DFT results

When CdAl2S4 (I-4) is measured, the band gap is 4.2 eV (tetragonal, approximate). HSE gives defect chalcopyrite CdAl2S4 a calculated least direct gap of 4.09 eV.

r2SCAN+U gives FeAlBP3O12 (P-6) a shear modulus of 55 GPa and a Young's modulus of 135 GPa.

LAK gives Ti2FeNiSb2 (I-42d) a density of 6.92 g/cm³.

r²SCAN predicts that the Mg4Al11Ge4BN20(101) surface (P1) has a surface energy of 2.00 J/m2.

r²SCAN gives the Ta13Nb2(001) surface (P42/mnm) a surface energy of 2.69 J/m2.

r2SCAN+U+rVV10 gives Mg3NiO4 (I4/mmm) a formation energy of -2.61 eV/atom.

GGA-PBEsol predicts that Zn2HfTiN4 (Cc) has a shear modulus of 77 GPa and a Young's modulus of 202 GPa.

phonons alone in r2SCAN, at 300 K gives Na2Sr2N (P-3m1) (spin-orbit: if heavy) a phonon-limited resistivity at 300 K in r2SCAN, with any correction for spin-orbit coupling of 8.68 μΩ cm and a mean free path of electrons at 300 K in r2SCAN, with any correction for spin-orbit coupling of 27.6 nm.

r²SCAN predicts that BaBi2O (P-3m1) has a bulk modulus of 24 GPa.

r²SCAN gives LiCo2Ga3 (P-3m1) a bulk modulus of 122 GPa.

r2SCAN+rVV10 gives the (001) face of SiO(SO3) (Pnma) a surface energy of 0.30 J/m2.

r2SCAN+DMFT at 600 K with no U on the anions, paramagnetic, at long wavelengths predicts that TaVO4 (I41md) (double counting: following, bands: r2scan, kelvin: 600, wavelength: 633) has a long-wave refractive index by DMFT of 2.43.

r²SCAN predicts that PbTa2O6 (Pnma) has a shear modulus of 73 GPa and a Young's modulus of 186 GPa.

r²SCAN gives the Ti4NbN5(101) surface (C2/m) a work function of 2.82 eV.

r2SCAN+rVV10 predicts that the ordered Ge0.5Si0.5N(20-21) surface (P3m1) has a surface energy of 0.97 J/m2.

HSE predicts that CaAlSiH (P3m1) (remark: with a line 100% as strong at 171 cm⁻¹) has a frequency of the strongest Raman line in HSE06 of 1286 cm⁻¹.

r²SCAN gives CaB2O4 (Pbcn) a highest vibration at Γ, without the longitudinal shift of 1604 cm⁻¹, a share of the strongest infrared line between 770 and 1250 cm⁻¹ in the strength of all of 34 %, a strength of the strongest infrared line between 770 and 1250 cm⁻¹ of 1996 km/mol per formula unit, a strength per volume of all the infrared lines between 770 and 1250 cm⁻¹ of 26.15 km/mol per Å³ and a strongest infrared line between 770 and 1250 cm⁻¹ of 1163 cm⁻¹.

r2SCAN+DMFT at 600 K with no U on the anions and a fixed double counting, paramagnetic, from the conductivity under 0.5 eV predicts that HfFeSb (F-43m) (double counting: fixed, bands: r2scan, kelvin: 600, wavelength: 5000) has a plasma energy of the conductivity under 0.5 eV by DMFT of 3.00 eV.

r2SCAN, with HSE06's ε∞ gives NaRuO3 (Pnma) a highest vibration at Γ, with the longitudinal shift of 814 cm⁻¹ and a largest principal refractive index of 3.39.

Experiment gives BiSiTe3 (R-3) a thermal conductivity of 0.84 W/(m K) (single crystal, 320 K, less the electrons' part). Boltzmann equation in r2SCAN+rVV10 predicts that BiSiTe3 (R-3) (temperature: 300) has a mean lattice thermal conductivity at 300 K by the Boltzmann equation in r2SCAN of 2.09 W/(m K), a lattice thermal conductivity in its worst direction at 300 K by the Boltzmann equation in r2SCAN of 0.76 W/(m K), a ratio of the best direction's lattice thermal conductivity to the worst's at 300 K by the Boltzmann equation in r2SCAN of 3.63, a mean width of the phonons, as a share of their frequency, at 300 K by the Boltzmann equation in r2SCAN of 1.48 % and a share of the lattice thermal conductivity that is tunnelling between modes at 300 K by the Boltzmann equation in r2SCAN of 3.67 %.

As measured, GeSe (Pnma) has a band gap of 1.0 eV (single crystal, optical absorption). HSE06 with spin-orbit coupling gives alpha-GeSe (Pnma) a calculated band gap of 1.31 eV.

r²SCAN gives CdGa4ON4 (Cmc21) an electronic permittivity by r2SCAN of 5.56.

r2SCAN+rVV10 predicts that the (-111) surface of Bi4(O2)F10 (P-1) (remark: perhaps lowered by a distortion) has a surface energy of 0.57 J/m2.

r²SCAN predicts that NiReO4 (P2/c) has a net magnetic moment of 0.17 μB/atom.